{"compound": "In3AlP2As2", "space_group": "#156", "system": "ε_[1-100] = -3%, uniaxial", "method": "TASK", "computed smallest direct gap [eV]": 1.399}
{"compound": "Nb3Se", "space_group": "#223", "method": "DFT (PBEsol)", "density [g/cm³]": 8.969, "mean distance to the nearest neighbour [Å]": 2.624, "lattice constant a [Å]": 5.097, "mean distance from Se to its 12 nearest neighbours [Å]": 2.850}
{"compound": "Cs4Li4PoTe3", "space_group": "#107", "method": "r2SCAN+rVV10", "volume [Å³ per atom]": 35.1}
{"compound": "MgPt2Zn", "space_group": "P4/mmm", "method": "MS2", "remark": "doubtful", "mean Fermi velocity [10⁵ m/s]": 8.279}
{"compound": "YScO2", "space_group": "#166", "system": "P = 12 GPa", "method": "r2SCAN meta-GGA", "computed band gap [eV]": 0.00}
{"compound": "LiLaSn2O6", "space_group": "R3", "method": "SevenNet-0+D3(BJ) (machine-learned potential)", "remark": "without LO-TO splitting", "highest zone-center phonon frequency [cm⁻¹]": 707}
{"compound": "CdZn4S2Te3", "space_group": "#160", "system": "+1.6% biaxial (10-10) strain at constant perpendicular cell length", "method": "HSE06 hybrid DFT", "mean distance to the nearest neighbour [Å]": 2.512, "shortest distance from S to its first shell of neighbours [Å]": 2.362, "longest distance from S to its first shell of neighbours [Å]": 2.598}
{"compound": "Ba3SeTe2", "space_group": "#71", "method": "vdW-DF3-opt2", "remark": "doubtful", "mean electron effective mass [electron masses]": 0.38}
{"compound": "kesterite-type Cu2ZnSnSe4", "system": "P = 3 GPa", "method": "r2SCAN meta-GGA", "computed smallest direct gap [eV]": 0.182, "observed": "Cu2ZnSnSe4 (I-4) at ambient pressure: band gap 1.0 eV"}
{"compound": "4H-SiC", "system": "+3% [0001]/[1-100] shear strain", "method": "PET-OMat-S (machine-learned potential)", "remark": "without LO-TO splitting", "highest zone-center phonon frequency [cm⁻¹]": 902, "observed": "unstrained SiC (3C (zinc blende), F-43m): highest zone-centre phonon 797.5 cm⁻¹ (292 K, FTIR reflectance)"}
{"compound": "ferroelectric orthorhombic HfO2", "system": "ε_[100] = +0.5%, uniaxial", "method": "r2SCAN meta-GGA", "computed smallest direct gap [eV]": 5.156, "observed": "unstrained HfO2 (monoclinic, P21/c): smallest direct gap 5.61 eV (powder, 300 K, diffuse reflectance)"}
{"compound": "ordered GaP0.8Sb0.2", "space_group": "#160", "method": "DFT (PBEsol)", "volume [Å³ per atom]": 21.7}
{"compound": "CuIn2", "space_group": "P4/nmm", "method": "r2SCAN+SOC", "remark": "doubtful", "density of states within about 0.2 eV of the Fermi level [states/eV per atom]": 0.356}
{"compound": "LaGe2TaO8", "space_group": "I-4m2", "method": "SCAN", "remark": "doubtful", "hole mass (harmonic mean over directions) [m_e]": 0.844}
{"compound": "1T-MnSe2", "system": "+2.25% biaxial (0001) strain at constant perpendicular cell length", "method": "PBEsol+DMFT", "largest lasting moment of a d shell in the paramagnet [μB]": 3.206, "largest instantaneous moment of a d shell [μB]": 3.432}
{"compound": "ordered Sn0.375Ge0.375Si0.25", "space_group": "#160", "method": "SOGGA11", "formation energy [eV per atom]": 0.13}
{"compound": "In5N3Sb2", "space_group": "#166", "method": "rMS-RPBEl", "computed band gap [eV]": 0.00}
{"compound": "SrBe2P2", "space_group": "#164", "method": "DFT (PBEsol)", "volume [Å³ per atom]": 16.9}
{"compound": "MgRh2In", "space_group": "#123", "method": "r2SCAN meta-GGA", "volume [Å³ per atom]": 15.6}
{"compound": "Cs4Br3I", "space_group": "Cmmm", "method": "DFT (PBEsol)", "computed smallest direct gap [eV]": 4.008}
{"compound": "Pd2P4S5O7", "space_group": "#1", "method": "DFT (PBEsol)", "transverse speed of sound in a polycrystal [km/s]": 2.450, "elastic Debye temperature [K]": 319.8}
{"compound": "NbBS", "space_group": "#166", "method": "rVV10", "volume [Å³ per atom]": 14.3}
{"compound": "2H-ZnSe", "system": "P = 1 GPa", "method": "DFT (PBEsol)", "volume [Å³ per atom]": 22.1, "observed": "ZnSe (P63mc) at ambient pressure: volume 22.39 Å³/atom (diffraction)"}
{"compound": "ordered InAs0.25Sb0.75", "space_group": "#25", "system": "+2% isotropic strain within the (001) plane", "method": "r2SCAN meta-GGA", "longest distance from Sb to its first shell of neighbours [Å]": 2.876, "strain normal to the (001) plane [%]": -2.283}